DFT results

Within hybrid DFT (HSE06), Cs2CuNbSe4 (Fddd, no. 70) is found to have a formation energy of -1.13 eV per atom.

Within RPBE, lithium molybdate (R-3, no. 148) is found to have a lattice constant a of 14.778 Å and a lattice constant c of 9.861 Å. When Li2MoO4 (R-3) is measured, a = 14.338, c = 9.588 Å.

Within r²SCAN0, α-cadmium sulfate is found to have a volume of 12.1 Å³ per atom. In experiments on it, the volume is 12.12 Å³/atom (diffraction).

magnesium indium sulfide (Imma, no. 74) was studied in r²SCAN+rVV10, where its lattice constant a equals 7.637 Å, its lattice constant b equals 7.549 Å and its lattice constant c equals 10.694 Å.

dicobalt boride (I4/mcm, no. 140) was studied in optB86b-vdW, where its formation energy equals -0.24 eV per atom.

Within DFT (PBEsol), triclinic copper tungstate (P-1, no. 2) (remark: in its own antiferromagnetic order) is found to have a magnetic moment of 0.00 μB per atom.

iridium trisilicide (P63mc, no. 186) was studied in r²SCAN+D4, where its formation energy equals 0.08 eV per atom.

Within AM05, scheelite-type BaMoO4 (I41/a) is found to have a lattice constant a of 5.606 Å and a lattice constant c of 12.758 Å. Measurements on it find a = 5.56, c = 12.76 Å (scheelite).

chalcopyrite CdSnP2 (I-42d) was studied in OFR2, where its volume equals 25.2 Å³ per atom.

Within HSEsol, zinc-blende cadmium sulfide (F-43m, no. 216) is found to have an elastic constant C33 of 79.2 GPa, an elastic constant C44 of 28.3 GPa and an elastic constant C66 of 28.3 GPa.

Within rev-vdW-DF2, C15 NdPt2 is found to have a volume of 19.4 Å³ per atom. When it is measured, the volume is 18.98 Å³/atom (diffraction).

Within HSE06+D3, Tl2Cd2(SO4)3 (P213) (remark: D3 may have made this false) is found to have a formation energy of -1.46 eV per atom.

Within RPBE, CsSmGeSe4 (P212121, no. 19) is found to have a lattice constant a of 7.002 Å, a lattice constant b of 7.318 Å and a lattice constant c of 19.474 Å. As measured, CsSmGeSe4 (P212121) has a = 6.707, b = 7.067, c = 18.334 Å (298 K, diffraction, on the paper's own axes).

potassium telluride (Fm-3m, no. 225) was studied in HSE06, corrected for spin-orbit coupling, where its calculated least direct gap equals 2.74 eV.

spinel ZnFe2O4 (Fd-3m) was studied in PBE+D3, where its bulk modulus equals 160 GPa. Experiment gives it a bulk modulus of 174 GPa (powder, synchrotron X-ray diffraction in He or Ne).

molybdenum pentafluoride (C2/m, no. 12) was studied in r²SCAN-L (remark: in its own antiferromagnetic order), where its magnetic moment equals 0.00 μB per atom.

Within DFT (PBEsol), Fe2CoGa (F-43m, no. 216) is found to have a magnetic moment of 1.25 μB per atom. Experimentally, Fe2CoGa (L2_1, Fm-3m) has a saturation moment per atom of 1.27 μB.

A15 Mo3Si (Pm-3n) was studied in revPBE, where its formation energy equals -0.31 eV per atom. Measurements on it find a formation enthalpy of -116.4 kJ/mol (cubic).

Within MS2, Nb2CAs MAX phase (remark: the same as without the splitting, since it is a metal in MS2) is found to have a highest phonon at Γ with LO-TO splitting of 625 cm⁻¹.

wurtzite cadmium selenide was studied in DFT (PBEsol), where its elastic constant C33 equals 82.0 GPa, its elastic constant C44 equals 12.9 GPa and its elastic constant C66 equals 14.3 GPa. Experimentally, it has a C33 of 83.6 GPa (hexagonal, single crystal, constant electric field), a C44 of 13 GPa (hexagonal, 298 K, ultrasound) and a C66 of 14.3 GPa.

Ba2YInSe5 (Cmc21) was studied in RPBE, where its lattice constant a equals 4.350 Å, its lattice constant b equals 19.559 Å and its lattice constant c equals 13.708 Å. In experiments on it, a = 4.252, b = 18.74, c = 13.271 Å (153 K, diffraction, on the paper's own axes).

Within PBE+D3, NaBaP3O9 (P212121, no. 19) is found to have a volume of 14.1 Å³ per atom. As measured, it has a volume of 14.02 Å³/atom (diffraction).

Within LAK, KSbSe2 (P-1, no. 2) (remark: it relaxed far from the starting structure) is found to have a volume of 33.6 Å³ per atom. Measurements on it find a volume of 30.48 Å³/atom (diffraction).

cubic perovskite CsCaCl3 (Pm-3m) was studied in r²SCAN+D3, where its calculated least direct gap equals 6.36 eV.

CsCuS6 (P-1) was studied in revPBE (remark: it relaxed far from the starting structure), where its formation energy equals -0.29 eV per atom.

zinc-blende gallium arsenide (F-43m, no. 216) was studied in r²SCANh, where its lattice constant a equals 5.656 Å. Measurements on GaAs (F-43m) find a = 5.653 Å (zincblende, table headed low temperature).

Within DFT (PBEsol), minium (red lead) is found to have a volume of 18.7 Å³ per atom. Measurements on it find a volume of 18.20 Å³/atom (293 K, diffraction).

manganese(II) bromide (P-3m1, no. 164) was studied in PBE0, where its formation energy equals -1.34 eV per atom. As measured, MnBr2 (P-3m1) has a formation enthalpy of -91 kcal/mol (298 K).

layered cesium antimony iodide was studied in DFT-LDA, where its lattice constant a equals 8.159 Å and its lattice constant c equals 10.098 Å. In the lab, Cs3Sb2I9 (P-3m1) shows a = 8.42, c = 10.386 Å.

Within DFT (PBEsol), BaNd2Ti3O10 (P21/m, no. 11) (remark: it relaxed far from the starting structure) is found to have an electronic permittivity of 5.39.

Within revTPSS, CsTi3Bi5 (P6/mmm) is found to have an isotropic shear modulus of 16.6 GPa, an isotropic Young's modulus of 41.1 GPa, an isotropic Poisson's ratio of 0.237, an elastic constant C11 of 90.0 GPa, an elastic constant C12 of 35.4 GPa and an elastic constant C13 of 11.1 GPa.

alpha-bismuth oxide (at the r2SCAN geometry) was studied in PBEsol-1/2, where its calculated band gap equals 3.79 eV. Measurements on Bi2O3 (P21/c) find a band gap of 2.8 eV (α, monoclinic).